DFT results

Calculations on Cd4SSe3 (R3m, #160) ((0001) plane strained biaxially by +1%) with r²SCAN yield an atomic volume of 28.3 A^3/atom. Calculations on Li2HfCl6 (P-31m) with r2SCAN+D3(BJ) yield an atomic volume of 22.3 A^3/atom. Calculations on Ti2V3Cr (R-3m, #166) with HSE12s yield an atomic volume of 14.2 A^3/atom. Calculations on AgMn2InTe4 (I-42m, #121) ((001) plane strained biaxially by -1.5%) with HSE06 yield an atomic volume of 32.9 A^3/atom. With HISS, we obtain for BaCa3Ge8 (R32, #155) (-4.5% axial strain in the [0001] direction) an atomic volume of 24.0 A^3/atom. Calculations on Mg2Zn3Al (R-3m, #166) with PET-OMAD-S (machine-learned potential) yield an atomic volume of 16.5 A^3/atom. With mBEEF, we obtain for HfNiBi (F-43m, #216) ((110) plane strained biaxially by +3%) an atomic volume of 20.0 A^3/atom. With r²SCAN, we obtain for La3AuGa2 (P4/mmm) an atomic volume of 26.9 A^3/atom. Calculations on AsAt3 (R-3, #148) (at 6 GPa) with rVV10 yield an atomic volume of 33.8 A^3/atom. Calculations on TiRh2Al3 (P4/mmm) with PET-OMat-S (machine-learned potential) yield an atomic volume of 14.5 A^3/atom. With PBEsol, we obtain for MgGa2Te4 (I-4, #82) an atomic volume of 31.4 A^3/atom. With r²SCAN, we obtain for Ir2InGa (P4/mmm) an atomic volume of 15.3 A^3/atom. Calculations on cubic perovskite YAlO3 (Pm-3m) with SevenNet-l3i5 (machine-learned potential) yield an atomic volume of 10.3 A^3/atom. In experiments on YAlO3 (P63/mmc), the volume is 12.34 Å³/atom (diffraction). With AM05, we obtain for SrRuCdH6 (R3m) an atomic volume of 11.0 A^3/atom. Calculations on kesterite copper cadmium germanium selenide (I-4, #82) with PET-OMat-S (machine-learned potential) yield an atomic volume of 24.0 A^3/atom. With TM, we obtain for AlBP2 (P3m1) (at 1.5 GPa) an atomic volume of 15.5 A^3/atom.